DFT results

Q: What does r2SCAN give for HfRuIrGa [F4̄3m, no. 216]?
A: The imaginary part of the dielectric constant due to interband transitions at 3 eV is 13 and the imaginary part of the dielectric constant due to interband transitions at 5 eV is 18.

Q: What does HSE06 give for AgAlSeS [Cc]?
A: The calculated minimum direct band gap is 2.69 eV and the calculated band gap including spin-orbit coupling is 2.67 eV.

Task: estimate the r²SCAN+rVV10 result for C12H10CuN2O6 [Cc].
Answer: maximum local spin magnetic moment μ_spin within a sphere 0.67 μ_B, mean spin splitting ⟨ΔEs⟩ of the filled bands (topmost 1 eV) 0.006 eV, average spin splitting in the lowest 1 eV of unoccupied states 0.018 eV and energy of the most stable non-altermagnetic spin configuration with respect to the most stable altermagnetic one 0.0 meV per magnetic atom

Q: What does r2SCAN give for Hf₂MoCu [Fm3̄m, no. 225]?
A: The formation energy per atom is -0.09 eV atom⁻¹.

Task: estimate the r²SCAN+rVV10 result for CsLiCeBr₆ [P3̄1c, no. 163].
Answer: ΔE(VB1–VB2) 0.00 eV

Q: What does r2SCAN give for Mg3Pt2Ag [Cmmm]?
A: The average Bader volume of Mg is 5.4 Å³, the average Bader volume of Pt is 28.9 Å³ and the average Bader volume of Ag is 23.6 Å³.

Q: What does r2SCAN give for Mg2Pt3Al [P-3m1]?
A: The L* is 80, the color coordinate a* is 5, the b* coordinate in CIELAB colour space is -1 and the chroma (C*ab) is 5.

Task: estimate the r²SCAN+SOC result for alpha-BeCl₂.
Answer: SOC-corrected r2SCAN band gap 7.03 eV

Q: What does r2SCAN give for Nb₆AlSn [Pm3̄, no. 200]?
A: The imaginary part of the dielectric constant due to interband transitions at 3 eV is 21 and the imaginary part of the dielectric constant due to interband transitions at 5 eV is 10.

Task: estimate the r2SCAN result for Ag₅AuZn₆ [Immm, no. 71].
Answer: λ_dip (reflectance) 470 nm and R_min at the reflectivity dip 57 %

Task: estimate the r2SCAN result for Pt₂CuGe₄ [R3̄m, no. 166].
Answer: density of states at the Fermi level with spin-orbit coupling 0.35 per eV per atom

Q: What does r²SCAN+U give for BaNi₂(AsO₄)₂ [R3̄, no. 148]?
A: The C11 is 189 GPa, the C12 is 71.4 GPa, the C13 is 40.6 GPa, the C33 is 59.9 GPa, the C44 is 45.1 GPa and the C14 is -6.8 GPa.

Task: estimate the r2SCAN result for CaCuSn4 [Cmcm].
Answer: volume per atom 25.1 Å3/atom

Task: estimate the r2SCAN result for VRh₂Cu [Pmmn, no. 59].
Answer: imaginary part of the dielectric constant due to interband transitions at 0.5 eV 57, imaginary part of the dielectric constant due to interband transitions at 0.75 eV 57, imaginary part of the dielectric constant due to interband transitions at 1 eV 59, imaginary part of the dielectric constant due to interband transitions at 1.25 eV 49, imaginary part of the dielectric constant due to interband transitions at 1.5 eV 51 and imaginary part of the dielectric constant due to interband transitions at 2 eV 45

Q: What does r2SCAN give for NdNiC₂ [Amm2, no. 38]?
A: The C11 is 209 GPa, the C12 is 77.3 GPa, the C13 is 85.0 GPa, the C22 is 343 GPa, the C23 is 131 GPa and the C33 is 291 GPa.

Q: What does r²SCAN+rVV10 give for Ga2Se3 [I41md]?
A: The shear elastic modulus is 17.8 GPa, the Young's modulus is 44.3 GPa, the Poisson's ratio σ is 0.25, the crystallographic density Dx is 4.56 g/cm3, the bulk modulus is 28.5 GPa and the A^U is 1.7.
As measured, Ga2Se3 (Cc) has a bulk modulus of 51 GPa (powder, high-pressure X-ray diffraction). As measured, Ga2Se3 (F-43m) has a Young's modulus of 60.5 GPa (Berkovich nanoindentation).

Task: estimate the r2SCAN result for Zr3TiMn8 [P3m1].
Answer: volume per atom 16.1 Å3/atom

Task: estimate the r2SCAN result for Pd₂IrO₆ [Pnnm, no. 58].
Answer: calculated band gap including spin-orbit coupling 0.00 eV

Task: estimate the r2SCAN result for Y₄As₂PSe [P2/m, no. 10].
Answer: imaginary part of the dielectric constant due to interband transitions at 3 eV 8.8 and imaginary part of the dielectric constant due to interband transitions at 5 eV 8.9

Task: estimate the r2SCAN result for ZrWMo [Imma].
Answer: ratio of absorption cross-section to particle volume for a small sphere suspended in water at wavelengths of 400 to 700 nm 9.2 μm²/μm³ and ratio of absorption cross-section to particle volume for a small sphere suspended in water at wavelengths of 700 to 1350 nm 3.0 μm²/μm³

Task: estimate the r2SCAN result for AuGaGe [P6₃mc, no. 186].
Answer: mean net atomic charge of Au from Bader analysis -0.70 e, mean net atomic charge of Ga from Bader analysis 0.56 e and mean net atomic charge of Ge from Bader analysis 0.14 e

Q: What does r2SCAN give for V2WAl [P4/mmm]?
A: The mean net atomic charge of V from Bader analysis is 0.51 e, the mean net atomic charge of W from Bader analysis is -1.09 e and the mean net atomic charge of Al from Bader analysis is 0.07 e.

Q: What does r²SCAN+rVV10 give for BaCu2SnSe3S [P1]?
A: The C11 is 53.0 GPa, the C12 is 27.9 GPa, the C13 is 24.1 GPa, the C22 is 65.1 GPa, the C23 is 28.9 GPa and the C33 is 84.9 GPa.

Task: estimate the r2SCAN result for La₅In₂Bi [I4/mcm, no. 140].
Answer: intraband plasma frequency 1.68 eV, √⟨v_F²⟩ 2.07 ×10⁵ m/s, bulk resistivity × electron mean free path 39.6 ×10⁻¹⁶ Ω m², lowest free-carrier plasma energy 1.47 eV, maximum plasma energy ħω_p 2.05 eV and ρλ product along the best axis 29.3 ×10⁻¹⁶ Ω m²